DFT-r2SCAN gives orthorhombic PbHfO4 in Cmmm, orthorhombic a formation energy of -2.35 eV atom⁻¹.
DFT-r2SCAN gives cubic Cs2GeF6 in Fm-3m, cubic a formation energy of -3.02 eV atom⁻¹.
DFT-r2SCAN gives tetragonal Ca2ErCuH2 in P4mm, tetragonal a formation energy of -0.38 eV atom⁻¹.
r²SCAN+rVV10 predicts that cubic WTc2As in Fm-3m, cubic has a formation energy of 0.13 eV atom⁻¹.
DFT-r2SCAN gives RhSn2 in Cmce a formation energy of -0.40 eV atom⁻¹.
DFT-r2SCAN gives cubic Ba2ScSbO6 in Fm-3m, cubic a formation energy of -2.96 eV atom⁻¹.
HSE06+D3 predicts that YOCl in P4/nmm has a formation energy of -3.41 eV atom⁻¹. When YOCl (P4/nmm) is measured, the formation enthalpy is -1005 kJ/mol (powder, 298 K, solution calorimetry in 4 N HCl).
r²SCAN+rVV10 gives orthorhombic BaSnS3 in Pnma, orthorhombic a formation energy of -1.37 eV atom⁻¹.